- Sc<sub>5</sub>Bi<sub>3</sub> in Pnma, No. 62: r2SCAN meta-GGA average volume per atom 24.7 A^3/atom
- ErFeF<sub>6</sub> in Fm-3m, No. 225: r2SCAN meta-GGA average volume per atom 16.9 A^3/atom
- MgNi<sub>2</sub>F<sub>6</sub> in P-31m, No. 162: r2SCAN+U average volume per atom 10.8 A^3/atom
- Hf<sub>3</sub>Mn<sub>2</sub>Ga<sub>6</sub> in Pmmn, No. 59: r2SCAN meta-GGA average volume per atom 16.5 A^3/atom [experiment: volume = 16.38 Å³/atom (diffraction)]
- zinc-blende AlAs in F-43m: r2SCAN+rVV10 average volume per atom 22.7 A^3/atom [experiment: volume = 22.67 Å³/atom (diffraction)]
- ordered CdSn<sub>0.5</sub>Si<sub>0.5</sub>As<sub>2</sub> in I-4, No. 82: r2SCAN+rVV10 average volume per atom 25.7 A^3/atom
- Ni<sub>2</sub>FeSbO<sub>6</sub> in R3, No. 146: r2SCAN+U average volume per atom 10.5 A^3/atom
- Y<sub>3</sub>MnO<sub>7</sub> in Amm2, No. 38: r2SCAN meta-GGA average volume per atom 12.3 A^3/atom